DFT results

Compound & Symmetry & System & Theory & Remark & Result & experiment \\
\hline
tetragonal BaO$_{6}$SrTi$_{2}$ & P4/mmm, no. 123 & biaxially strained by +1.5% in the (100) plane & r2SCAN+rVV10 & - & theoretical minimum direct band gap 2.365 eV & BaO6SrTi2 (alloy, Pm-3m): smallest direct gap = 3.96 eV (film, optical transmittance) \\
hexagonal CdS & P6$_{3}$mc, no. 186 & at the lattice parameters of CdSe & MACE-MPA-0 (machine-learned potential) & without LO-TO splitting & highest Γ-point phonon frequency 227 cm^-1 & CdS (F-43m): highest zone-centre phonon = 246 cm⁻¹ (film, 4.1 nm, 100 K, in situ resonant Raman) \\
orthorhombic AlIn$_{2}$Sb$_{3}$ & Imm2, no. 44 & - & HSE06@PBE & - & theoretical minimum direct band gap 0.880 eV & - \\
In2MnTiTe4 & I-42m & - & PBEsol & - & enthalpy of formation -0.2 eV/atom & - \\
In2GaAlO6 & R3, no. 146 & - & PBE+D3 & - & theoretical minimum direct band gap 1.885 eV & - \\
V2WMoTe8 & P3m1 & -1% biaxial strain in the (0001) plane & PBE & - & mean density of states in a window of roughly ±0.4 eV centred on E$_{F}$ 0.294 states/eV per atom; spin polarization near the Fermi level -19.15 %; largest on-site spin moment 1.223 Bohr magnetons & - \\
cubic FeSi & Pm-3m, no. 221 & - & LDA & doubtful & mean density of states in a window of roughly ±0.2 eV centred on E$_{F}$ 0.228 states/eV per atom; average band velocity magnitude at E$_{F}$ 2.290 10⁵ m/s & - \\
Sn & Ia-3 & - & GFN1-xTB (tight binding) & - & frequency of the lowest Γ-point optical mode (negative values denote imaginary frequencies) -33.27 cm^-1 & - \\
monoclinic CGe & Cm, no. 8 & - & PBE & - & shortest Ge–X distance (X any atom) 1.962 Å & - \\
hexagonal AlN & P6$_{3}$/mmc, no. 194 & optimized from the NiAs prototype & r2SCAN & - & cell volume per atom 8 A^3/atom & AlN (P63mc): volume = 10.43 Å³/atom (diffraction) \\
orthorhombic Cu$_{3}$Mg$_{2}$O$_{5}$ & Imm2, no. 44 & - & TPSS & - & mean density of states in a window of roughly ±0.2 eV centred on E$_{F}$ 0.776 states/eV per atom & - \\
cubic NSc & Fm-3m, no. 225 & +1% axial strain in the [111] direction & LDA & - & mean density of states in a window of roughly ±0.2 eV centred on E$_{F}$ 0.034 states/eV per atom; strain energy E$_{s}$ 1.309 meV/atom; uniaxial stress σ (positive in tension) 4.158 GPa & - \\